ScYAl<sub>2</sub>O<sub>6</sub> (No. 123)
functional: DFT-PBEsol
remark: without LO-TO splitting
maximum zone-center phonon frequency (no LO-TO splitting): 875 1/cm

ZrTaSi<sub>2</sub> (No. 65)
functional: PET-MAD-S 1.6 (machine-learned potential)
remark: without LO-TO splitting
maximum zone-center phonon frequency (no LO-TO splitting): 359 1/cm

BPS<sub>4</sub> (No. 23), +3.6% biaxial strain in the (001) plane, other dimensions held
functional: CHGNet 0.3.0+D3(BJ) (machine-learned potential)
remark: doubtful: it relaxed to a cell whose proportions differ from the given one's by over 8%; without LO-TO splitting
maximum zone-center phonon frequency (no LO-TO splitting): 592 1/cm

HfZr<sub>2</sub>C<sub>2</sub>N (No. 156)
functional: PET-OMAD-S (machine-learned potential)
remark: without LO-TO splitting
maximum zone-center phonon frequency (no LO-TO splitting): 643 1/cm

SrZrO<sub>3</sub> (No. 221), on the lattice of SrTiO3
functional: WC
remark: without LO-TO splitting
maximum zone-center phonon frequency (no LO-TO splitting): 852 1/cm

Ta2NbC2Si (I4mm)
functional: MACE-MPA-0 (machine-learned potential)
remark: without LO-TO splitting
maximum zone-center phonon frequency (no LO-TO splitting): 536 1/cm

AlAgCu (No. 74)
functional: EAM (force field)
remark: without LO-TO splitting
maximum zone-center phonon frequency (no LO-TO splitting): 314 1/cm

HgPbSe<sub>2</sub> (No. 156)
functional: PET-MAD-S 1.6 (machine-learned potential)
remark: without LO-TO splitting
maximum zone-center phonon frequency (no LO-TO splitting): 167 1/cm

cassiterite (SnO<sub>2</sub>), -1% biaxial strain in the (001) plane
functional: rigid-ion Morse (force field)
remark: without LO-TO splitting
maximum zone-center phonon frequency (no LO-TO splitting): 881 1/cm
lab value: unstrained SnO2 (rutile, P42/mnm): highest zone-centre phonon = 777 cm⁻¹ (single crystal, B2g mode)

2H-WSe2 (P63/mmc), -1% biaxial strain in the (0001) plane
functional: GFN1-xTB (tight binding)
remark: without LO-TO splitting
maximum zone-center phonon frequency (no LO-TO splitting): 314 1/cm
lab value: unstrained WSe2 (P63/mmc): highest zone-centre phonon = 310 cm⁻¹ (resonant Raman scattering)

theta-CuGa<sub>2</sub>
functional: vdW-DF-cx
remark: without LO-TO splitting
maximum zone-center phonon frequency (no LO-TO splitting): 237 1/cm

HfSe<sub>2</sub>, sheet, +0.8% uniaxial strain in its plane, at right angles to a shortest lattice vector
functional: DFT (LDA)
remark: without LO-TO splitting
maximum zone-center phonon frequency (no LO-TO splitting): 226 1/cm

Te-I, +3% shear strain between [1-100] and [0001]
functional: PET-OMAD-S+D3(BJ) (machine-learned potential)
remark: doubtful: it relaxed to a cell whose proportions differ from the given one's by over 8%; without LO-TO splitting
maximum zone-center phonon frequency (no LO-TO splitting): 111 1/cm
lab value: unstrained Te (crystalline tellurium (helical chains), P3121): highest zone-centre phonon = 144 cm⁻¹ (Raman spectroscopy)

TiCrN<sub>2</sub> (No. 25), on the lattice of TiWN2
functional: DFT-PBEsol
remark: without LO-TO splitting
maximum zone-center phonon frequency (no LO-TO splitting): 585 1/cm

Sn<sub>2</sub>Ge<sub>3</sub>SiN<sub>8</sub> (No. 8), +0.5% biaxial strain in the (001) plane
functional: PET-OMAD-S (machine-learned potential)
remark: without LO-TO splitting
maximum zone-center phonon frequency (no LO-TO splitting): 853 1/cm

WTe<sub>2</sub>, sheet, +1.6% uniaxial strain in its plane, at right angles to a shortest lattice vector
functional: Stillinger-Weber (force field)
remark: without LO-TO splitting
maximum zone-center phonon frequency (no LO-TO splitting): 264 1/cm

TiTa<sub>2</sub> (No. 227), on the lattice of HfTa2
functional: MACE-MPA-0 (machine-learned potential)
remark: without LO-TO splitting
maximum zone-center phonon frequency (no LO-TO splitting): 171 1/cm

rock-salt LaSb
functional: DFT-PBEsol
remark: without LO-TO splitting
maximum zone-center phonon frequency (no LO-TO splitting): 126 1/cm

Pd3Ir3GeSi2 (P-6)
functional: MACE-MPA-0 (machine-learned potential)
remark: without LO-TO splitting
maximum zone-center phonon frequency (no LO-TO splitting): 361 1/cm

InBN2 (P3m1)
functional: PET-OMAD-S (machine-learned potential)
remark: without LO-TO splitting
maximum zone-center phonon frequency (no LO-TO splitting): 1128 1/cm

In<sub>3</sub>GaAsSb<sub>3</sub> (No. 25)
functional: DFT-PBEsol
remark: without LO-TO splitting
maximum zone-center phonon frequency (no LO-TO splitting): 208 1/cm

layered lithium cobalt oxide, +1% [0001] uniaxial strain
functional: vdW-DF-cx
remark: without LO-TO splitting
maximum zone-center phonon frequency (no LO-TO splitting): 578 1/cm
lab value: unstrained LiCoO2 (rhombohedral layered, R-3m): highest zone-centre phonon = 595 cm⁻¹ (Raman spectroscopy)

SnGe (No. 12)
functional: GFN1-xTB (tight binding)
remark: without LO-TO splitting
maximum zone-center phonon frequency (no LO-TO splitting): 212 1/cm

cubic Laves phase NaPt<sub>2</sub>
functional: CHGNet 0.3.0 (machine-learned potential)
remark: without LO-TO splitting
maximum zone-center phonon frequency (no LO-TO splitting): 173 1/cm

HfSSe (No. 156)
functional: DFT (LDA)
remark: without LO-TO splitting
maximum zone-center phonon frequency (no LO-TO splitting): 305 1/cm

Ir<sub>2</sub>Si (No. 194), at 20 GPa
functional: DFT (LDA)
remark: without LO-TO splitting
maximum zone-center phonon frequency (no LO-TO splitting): 413 1/cm

Pt<sub>2</sub>PdNiSi<sub>4</sub> (No. 6)
functional: SevenNet-0 (machine-learned potential)
remark: without LO-TO splitting
maximum zone-center phonon frequency (no LO-TO splitting): 351 1/cm

CsBa<sub>2</sub>PI<sub>2</sub> (No. 187), +1.12% shear strain between [0001] and [11-20]
functional: PBE+D3
remark: without LO-TO splitting
maximum zone-center phonon frequency (no LO-TO splitting): 217 1/cm

CSi<sub>9</sub> (No. 44)
functional: PET-OMat-S (machine-learned potential)
remark: without LO-TO splitting
maximum zone-center phonon frequency (no LO-TO splitting): 714 1/cm

Sn (P63/mmc)
functional: DFT-PBE
remark: without LO-TO splitting
maximum zone-center phonon frequency (no LO-TO splitting): 179 1/cm
lab value: Sn (β-Sn, I41/amd): highest zone-centre phonon = 132.5 cm⁻¹ (Γ5 mode, neutron scattering)

LuTaS4 (P-4m2)
functional: DFT-PBE
remark: without LO-TO splitting
maximum zone-center phonon frequency (no LO-TO splitting): 367 1/cm

K<sub>2</sub>TaBiO<sub>6</sub> (No. 123)
functional: PET-MAD-S 1.6 (machine-learned potential)
remark: without LO-TO splitting
maximum zone-center phonon frequency (no LO-TO splitting): 766 1/cm